Computed values

compound & space group & case & method & remark & result & lab value \\
\hline
ordered In₀.₁₂₅Ga₀.₆₂₅Al₀.₂₅As & C2 & - & HSE06 & - & calculated smallest direct gap 1.408 eV; hole mass (harmonic mean over directions) 0.163 m_e & - \\
Pd4CuIn & C2/m & - & PET-OMAD-S (machine-learned potential) & without LO-TO splitting & highest zone-center phonon frequency 212 cm⁻¹ & - \\
Cr₄ZrSe₈ & P3̄m1 & +2.25% (0001) biaxial strain & PBEsol+SOC & - & density of states within about 0.4 eV of the Fermi level 0.413 states/eV per atom; largest spin moment on one atom 2.804 μB; largest orbital moment on one atom, in size 0.006 μB & - \\
Ca₄AgGeN₂ & Amm2 & - & PBEsol & - & formation energy -0.72 eV per atom & - \\
CaGe₄O₉ & C2 & +0.5% (010) biaxial strain & r²SCAN & - & energy relative to the unstrained cell 0.333 meV/atom; mean in-plane stress, positive in tension 1.190 GPa & - \\
MgZnV2O6 & Amm2 & spins parallel & PBEsol & - & lattice constant a 5.204 Å; lattice constant b 5.254 Å; lattice constant c 10.15 Å; density 3.440 g/cm³; mean distance to the nearest neighbour 1.819 Å & - \\
K2NiF4-type Sr₂SnO₄ & I4/mmm & uniaxial [110] strain of -2% & HSE06 & - & volume 14.7 Å³ per atom & - \\
cubic perovskite RbTaO₃ & - & - & PBEsol & - & volume 13.1 Å³ per atom & RbTaO3 (C2/m): volume = 16.53 Å³/atom (diffraction) \\
MnFe8Pd2Ni & Pmm2 & - & PET-OMat-S (machine-learned potential) & - & bulk modulus 124 GPa & - \\
Pd₈Tl & I4/mmm & - & GFN1-xTB (tight binding) & without LO-TO splitting & highest zone-center phonon frequency 160 cm⁻¹ & - \\
Mg₃La₄Ge & P4/mmm & +1.5% biaxial strain in (110), no Poisson relaxation & PET-OMAD-S (machine-learned potential) & - & energy relative to the unstrained cell 3.598 meV/atom; mean in-plane stress, positive in tension 1.296 GPa & - \\
Cr2Hf2C3 & R3m & -1% biaxial strain in the (10-10) plane & r²SCAN & - & calculated band gap 0.00 eV & - \\
CaTiO₃ & Amm2 & - & PBEsol & - & volume 11.5 Å³ per atom & CaTiO3 (Pnma): volume = 11.18 Å³/atom (diffraction) \\
FeCo₈ & I4/mmm & uniaxial strain ∥ [100]: +2%, transverse dimensions constant & PET-OMat-S (machine-learned potential) & - & energy relative to the unstrained cell 4.159 meV/atom; uniaxial stress, positive in tension 5.890 GPa & - \\
Ti₂GaC & R3m & - & PET-OMAD-S (machine-learned potential) & - & formation energy -0.81 eV per atom & - \\
B₇Bi₃As₂Sb₂ & R3m & - & MS-PBEl & doubtful: it includes the strain energy of another functional's geometry & formation energy 0.51 eV per atom & - \\
La₂Er₂In₂O & I4/mmm & - & SevenNet-l3i5 (machine-learned potential) & - & formation energy -1.21 eV per atom & - \\
SbGaO₃ & R3m & - & PBEsol & doubtful & hole mass (harmonic mean over directions) 1.515 m_e & - \\
ordered Mo₀.₂₅W₀.₇₅S₂ & Imm2 & uniaxial [100] strain of -1.5% & LDA & - & calculated smallest direct gap 1.596 eV & Mo0.25W0.75S2 (alloy, P63/mmc): band gap = 2.27 eV (1 layer, 300 K, scanning tunnelling spectroscopy) \\
ZrNbSe₂Te₂ & P3m1 & - & r2SCAN+rVV10 & - & formation energy -0.99 eV per atom & - \\
In₃SiSn₄ & Cmmm & - & r²SCAN & - & volume 25.7 Å³ per atom & - \\
MgMoN₂ & P6₃/mmc & under +1.5% shear between [112̄0] and [0001] & HSE06 & - & onset of strong absorption (10 per μm) 2.643 eV; reflectance at 589 nm 30.53 %; refractive index at 589 nm 3.470; extinction coefficient at 589 nm 0.001; refractive index at 193 nm 3.180; extinction coefficient at 193 nm 1.580 & - \\
C₂₂H₁₈O₂ & P1̄ & at 0.5 GPa & HSE06+D3(BJ) & doubtful: the cell isn't fully relaxed & calculated smallest direct gap 3.213 eV; hole mass (harmonic mean over directions) 3.782 m_e & - \\
LiHfRhSn & F4̄3m & - & PBEsol & - & static dielectric constant 27.2 & - \\
In4Ga3P6Sb & R3m & - & PBEsol & - & elastic constant C44 31.37 GPa; Poisson's ratio (Hill average) 0.281; Vickers hardness (empirical estimate) 5.201 GPa; longitudinal speed of sound in a polycrystal 4.871 km/s; transverse speed of sound in a polycrystal 2.689 km/s; elastic Debye temperature 308.0 K & - \\
rhombohedral Ba₂BiTaO₆ & - & - & HSE06 & - & onset of strong absorption (10 per μm) 4.236 eV; reflectance at 589 nm 14.94 %; refractive index at 589 nm 2.260; extinction coefficient at 589 nm 0.000; refractive index at 193 nm 2.648; extinction coefficient at 193 nm 1.494 & - \\
Cs2CuNiCl6 & P-3m1 & on the lattice of Rb2CuNiCl6 & TM & - & calculated band gap 0.00 eV & - \\
Cs₂KCrBrCl₅ & I4mm & - & HSE06 & - & largest spin moment on one atom 2.965 μB & - \\
SnSc₂Se₂Te₂ & P1 & - & r²SCAN & doubtful: the gap is so narrow that the bands may be inverted & hole mass (harmonic mean over directions) 0.352 m_e & - \\
Li₃PSe₄ & Pmn2₁ & -0.8% (010) biaxial strain & r²SCAN & - & calculated band gap 2.26 eV & - \\
Ti₃Cu₂In₃ & P6̄2m & - & PBEsol & without LO-TO splitting & highest zone-center phonon frequency 237 cm⁻¹ & - \\
La₂Cu₂S₅ & P4₂/m & - & LDA & doubtful: it includes the strain energy of another functional's geometry & formation energy -1.31 eV per atom & - \\